First-principles data

[PBE] CsCl-type CaPd (Pm-3m), compare: elements: equilibrium volume V0 (GGA-PBE) = 22.13 Å³/atom, ΔEf (PBE) = -0.664 eV per atom
[PBE] CdCN₂ (R3̄m), compare: mixture: equilibrium volume V0 (GGA-PBE) = 13.68 Å³/atom, ΔEf (PBE) = 0.113 eV per atom; vs experimental value: volume 13.10 Å³/atom (diffraction)
[PBE] beta-AgLi (Pm3̄m), compare: structure: equilibrium volume V0 (GGA-PBE) = 16.03 Å³/atom, ΔEf (PBE) = -0.224 eV per atom; vs experimental value: volume 15.90 Å³/atom (diffraction)
[PBE] Ag₄SrSb₂ (R3̄m), compare: mixture: equilibrium volume V0 (GGA-PBE) = 23.93 Å³/atom, ΔEf (PBE) = -0.313 eV per atom; vs experimental value: volume 23.19 Å³/atom (295 K, diffraction)